First-principles data

ZrSrSO6 (P312), [11-20]–[0001] shear strain: +2.4% by PBEsol (remark: without LO-TO splitting) => top zone-centre optical mode 738 cm-1
ScAgFr2Br2Cl4 (I4/mmm) by PBEsol (remark: without LO-TO splitting) => top zone-centre optical mode 280 cm-1
InY2La (Pmm2) by PBEsol (remark: without LO-TO splitting) => top zone-centre optical mode 145 cm-1
GaPtSr (P6_3/mmc) by PBEsol (remark: without LO-TO splitting) => top zone-centre optical mode 206 cm-1
GaZr2Sb3 (P-4m2), [100]–[001] shear strain: +3.6% by r2SCAN (remark: without LO-TO splitting) => top zone-centre optical mode 203 cm-1
orthorhombic ZnSiN2 (Pna2_1) by r2SCAN+D3(BJ)-ATM (remark: without LO-TO splitting) => top zone-centre optical mode 953 cm-1
InPt2TiSr (I-4m2), in the SrTiPt2Al lattice by r2SCAN (remark: without LO-TO splitting) => top zone-centre optical mode 237 cm-1
infinite-layer NiLaO2 by SevenNet-0 (machine-learned potential) (remark: without LO-TO splitting) => top zone-centre optical mode 427 cm-1
stannite SnCdCu2Se4, under uniaxial strain of +4.5% in the [001] direction by r2SCAN (remark: without LO-TO splitting) => top zone-centre optical mode 225 cm-1
Zn4VTi (P4/mmm) by PBEsol (remark: without LO-TO splitting) => top zone-centre optical mode 270 cm-1
tetragonal BaO2 (I4/mmm), -0.75% uniaxial strain along [001] by r2SCAN+D3(BJ)-ATM (remark: without LO-TO splitting) => top zone-centre optical mode 917 cm-1 [measured: unstrained BaO2 (I4/mmm): highest zone-centre phonon 843 cm⁻¹ (powder, Raman)]
ordered Mg0.5Cd0.5PbAs2 (I-4) by SevenNet-l3i5 (machine-learned potential) (remark: without LO-TO splitting) => top zone-centre optical mode 233 cm-1
ordered Mg0.2Hg0.8Se0.8Te0.2 (I-4m2) by r2SCAN (remark: without LO-TO splitting) => top zone-centre optical mode 276 cm-1
AlZnIr2 (P4/mmm) by PBEsol (remark: without LO-TO splitting) => top zone-centre optical mode 365 cm-1
Li3BiTe4 (Cmmm) by PET-OMAD-S (machine-learned potential) (remark: without LO-TO splitting) => top zone-centre optical mode 277 cm-1
MgBaAsBr (P4/nmm) by vdW-DF2 (remark: without LO-TO splitting) => top zone-centre optical mode 260 cm-1
BaAgSn3 (I4mm) by PBEsol (remark: without LO-TO splitting) => top zone-centre optical mode 167 cm-1
PbBaSe2 (R-3m) by PET-MAD-S 1.6 (machine-learned potential) (remark: without LO-TO splitting) => top zone-centre optical mode 142 cm-1
ZrPtIn (P63/mmc) by PET-OMAD-S (machine-learned potential) (remark: without LO-TO splitting) => top zone-centre optical mode 198 cm-1
ordered Hg0.8Cd0.2Se0.2Te0.8 (R3m), [11-20]–[0001] shear strain: +3.6% by PET-OMat-S+D3(BJ) (machine-learned potential) (remark: without LO-TO splitting) => top zone-centre optical mode 159 cm-1
thortveitite-type Sc2Si2O7, under uniaxial strain of +1% in the [001] direction by r2SCAN+D3(BJ)-ATM (remark: without LO-TO splitting) => top zone-centre optical mode 1162 cm-1
Cu2GeCl6 (R-3), in the Cu2SnCl6 lattice by LDA (remark: without LO-TO splitting) => top zone-centre optical mode 281 cm-1
AlKSi (P6_3/mmc) by PBEsol (remark: without LO-TO splitting) => top zone-centre optical mode 447 cm-1
ordered Sn0.5Ge0.2Si0.3 (Imm2) by r2SCAN (remark: without LO-TO splitting) => top zone-centre optical mode 399 cm-1